Simulation summary

HSE06 gives Sn<sub>5</sub>CdTe<sub>6</sub> (C2/m, monoclinic) a theoretical E<sub>gap</sub> of 0.0 eV. mTASK predicts that W<sub>3</sub>PtS<sub>6</sub>Se<sub>2</sub> (C2/m, monoclinic) has a theoretical E<sub>gap</sub> of 0.0 eV. HISS predicts that L12 Pt3Sn (Pm-3m) has a theoretical E<sub>gap</sub> of 0.0 eV. r2SCAN+D3(BJ) gives C<sub>18</sub>H<sub>4</sub>Cl<sub>4</sub>As<sub>4</sub>S<sub>4</sub> (P-1, triclinic) (P = 0.5 GPa) a theoretical E<sub>gap</sub> of 0.9 eV. HSE06 gives MgCd<sub>2</sub>Te<sub>3</sub> (C2, monoclinic) a theoretical E<sub>gap</sub> of 1.5 eV. HSE06 predicts that Ti<sub>3</sub>Ru (Fm-3m, cubic) (remark: doubtful) has a theoretical E<sub>gap</sub> of 0.0 eV. HSE06 predicts that TiSnS2Se2 (C2/m) (+1.6% biaxial strain in the (100) plane, other dimensions held) has a theoretical E<sub>gap</sub> of 0.0 eV. HSE06 gives CsRbLi2SiO4 (P-1) a theoretical E<sub>gap</sub> of 5.9 eV. WC predicts that Sr<sub>2</sub>SiS<sub>4</sub> (P2<sub>1</sub>/m, monoclinic) has a theoretical E<sub>gap</sub> of 2.9 eV. Measurements on it find an optical gap of 4.35 eV (roughly, the onset of absorption, at an unstated temperature, by diffuse reflectance, on a powder). r2SCAN+SOC predicts that ZrRhAgSn (F-43m, cubic) has a theoretical E<sub>gap</sub> of 0.0 eV. HSE06 predicts that PbMgF<sub>4</sub> (Cmcm, orthorhombic) has a theoretical E<sub>gap</sub> of 6.6 eV. TM predicts that MnPd<sub>3</sub>Co<sub>3</sub>Pt (P4mm, tetragonal) has a theoretical E<sub>gap</sub> of 0.0 eV. PBEsol+DMFT gives V<sub>3</sub>NiN (Pm-3m, cubic) (in the V<sub>3</sub>PtN lattice) a theoretical E<sub>gap</sub> of 0.0 eV. evGW@r2SCAN predicts that PbH<sub>4</sub> (C2/c, monoclinic) has a theoretical E<sub>gap</sub> of 7.7 eV. HSE06 gives Ba<sub>3</sub>SSe<sub>2</sub> (P-3m1, trigonal) a theoretical E<sub>gap</sub> of 2.9 eV. r2SCAN+SOC predicts that TiRh<sub>7</sub> (Fm-3m, cubic) (-1% biaxial strain parallel to (110)) has a theoretical E<sub>gap</sub> of 0.0 eV. evGW@r2SCAN predicts that CsHgScCl<sub>6</sub> (P312, trigonal) has a theoretical E<sub>gap</sub> of 6.3 eV. CAM-B3LYP gives CO<sub>2</sub> (P4<sub>2</sub>/mnm, tetragonal) a theoretical E<sub>gap</sub> of 11.4 eV. DD-r2SCANH predicts that Sr3MoO6 (P21/c) (at 8 GPa) has a theoretical E<sub>gap</sub> of 4.5 eV. HSE06+D3(BJ) predicts that C4H3F2N (Pbca) (at 3 GPa) has a theoretical E<sub>gap</sub> of 4.5 eV. RS-DDH predicts that CaB2Se4 (I4/m) has a theoretical E<sub>gap</sub> of 3.2 eV. HISS predicts that HgCd<sub>3</sub>Se<sub>3</sub>Te (P3m1, trigonal) has a theoretical E<sub>gap</sub> of 0.8 eV. r2SCAN predicts that CoCrRhSe<sub>4</sub> (Cm, monoclinic) (FM configuration) has a theoretical E<sub>gap</sub> of 0.0 eV. HSE06 predicts that YAgSe2 (R-3m) (on the lattice of ScAgSe2) has a theoretical E<sub>gap</sub> of 1.9 eV.